Simulation summary

| crystal | symmetry | system | functional | remark | result | lab value |
|---|---|---|---|---|---|---|
| orthorhombic Sr<sub>2</sub>Pd<sub>2</sub>Al | Fdd2 | (001) in-plane biaxial strain of +2% | LDA | - | DOS within ~0.2 eV of E<sub>F</sub> 0.553 states/eV per atom | - |
| tetragonal GaN (gallium(III) nitride) | P4<sub>2</sub>/mnm | - | HSE06 | - | cell volume per atom 11.9 Å³/atom | GaN (P63mc): volume = 11.52 Å³/atom (diffraction) |
| rhombohedral Ni<sub>3</sub>InSnS<sub>2</sub> | R-3m | - | PBEsol | - | cell volume per atom 15.6 Å³/atom | - |
| FeIn2S4 | I-4 | - | PET-OMat-S (machine-learned potential) | - | lowest optical phonon frequency at Γ (imaginary shown as negative) 79.96 cm⁻¹ | - |
| ScAuAg | I4mm | - | LDA | - | C<sub>13</sub> 101.8 GPa; C<sub>33</sub> 240.4 GPa; C<sub>44</sub> 69.82 GPa; Poisson's ratio from the Hill-averaged bulk and shear moduli 0.327 | - |
| monoclinic W<sub>2</sub>Pt<sub>2</sub>AlCu | P2<sub>1</sub>/m | (001) in-plane biaxial strain of -1% | BLYP | - | DOS within ~0.4 eV of E<sub>F</sub> 0.517 states/eV per atom | - |
| rhombohedral SnGe<sub>11</sub>Si<sub>2</sub> | R3m | at a pressure of 6 GPa | HSE06 | - | computed E<sub>gap</sub> 0.46 eV | - |
| orthorhombic Fe<sub>2</sub>Ir<sub>5</sub> | Immm | - | MACE-MPA-0 (machine-learned potential) | not the ground state | Hill-averaged shear modulus G<sub>H</sub> 172.2 GPa; polycrystalline Young's modulus (Hill) 436.6 GPa; Poisson's ratio from the Hill-averaged bulk and shear moduli 0.268; longitudinal wave velocity of the polycrystalline aggregate 5.430 km s⁻¹; shear sound speed (polycrystalline) 3.058 km s⁻¹; Debye characteristic temperature from elastic data 422.1 K | - |
| tetragonal Ti<sub>2</sub>Bi | I4/mmm | at a pressure of 4 GPa | r2SCAN | - | cell volume per atom 19.6 Å³/atom | - |
| LuNi3Si2 | P6/mmm | - | MGGAC | - | computed E<sub>gap</sub> 0.00 eV | - |
| CS2 | Pa-3 | - | SCAN+rVV10 | - | hole effective mass (harmonic mean over directions) 1.555 m_e | - |
| Ba2FeTaO6 | P4/mmm | +1.6% biaxial strain in the (001) plane, other dimensions held | PBEsol | not the ground state | computed E<sub>gap</sub> 0.00 eV | - |
| rhombohedral GaAl<sub>6</sub>N<sub>4</sub>As<sub>3</sub> | R3m | - | PET-MAD-S 1.6 (machine-learned potential) | - | C<sub>44</sub> 49.99 GPa; Poisson's ratio from the Hill-averaged bulk and shear moduli 0.286; empirical-model Hv 8.626 GPa; longitudinal wave velocity of the polycrystalline aggregate 6.873 km s⁻¹; shear sound speed (polycrystalline) 3.760 km s⁻¹; Debye characteristic temperature from elastic data 505.7 K | - |
| monoclinic ordered Ta<sub>0.5</sub>Nb<sub>0.5</sub>N | Pm | Pm configuration, 33% heteroatomic pairs | PBEsol | - | ΔE<sub>f</sub> -1.37 eV per atom | - |
| monoclinic Zn<sub>2</sub>SnAs<sub>3</sub> | Cm | Cm ordering | LDA | doubtful: it includes the strain energy of another functional's geometry | relative energy vs. Cc ordering 10.32 meV atom⁻¹ | - |
| tetragonal La (lanthanum) | I4/mmm | - | N12 | - | cell volume per atom 36.8 Å³/atom | La (Fm-3m): volume = 37.13 Å³/atom (diffraction) |
| D022 niobium trialuminide | - | (110) in-plane biaxial strain of +2% | revTPSS | - | cell volume per atom 16.3 Å³/atom | - |
| tetragonal GeIn<sub>2</sub>S<sub>4</sub> | I-4m2 | - | PBEsol | - | computed E<sub>gap</sub> 0.00 eV | - |
| orthorhombic PbTiO<sub>3</sub> (lead titanium oxide) | Amm2 | - | r2SCAN | - | hole effective mass (harmonic mean over directions) 0.495 m_e | - |
| In5Al3N4Sb4 | R3m | - | PBEsol+D3(BJ) | doubtful: it includes the strain energy of another functional's geometry | ΔE<sub>f</sub> -0.04 eV per atom | - |
| Zn2MoO4 | C2/c | -1.2% uniaxial strain along [010] | GLLB-SC | - | computed E<sub>gap</sub> 1.21 eV | - |
| rhombohedral Hf<sub>5</sub>C<sub>4</sub>Se | R-3m | - | SevenNet-0 (machine-learned potential) | - | ΔE<sub>f</sub> -1.10 eV per atom | - |
| orthorhombic Zr<sub>3</sub>Ge<sub>4</sub> | Cmcm | (100) in-plane biaxial strain of +1% | r2SCAN | - | largest Ge–ligand distance in the first coordination shell 3.007 Å; strain perpendicular to the (100) plane -0.816 % | - |
| trigonal Fe<sub>3</sub>Pt<sub>2</sub>Ni | P3m1 | - | HSE06 | - | DOS within ~0.2 eV of E<sub>F</sub> 0.362 states/eV per atom; spin polarisation near the Fermi level -33.45 %; maximum local spin moment 3.387 μB | - |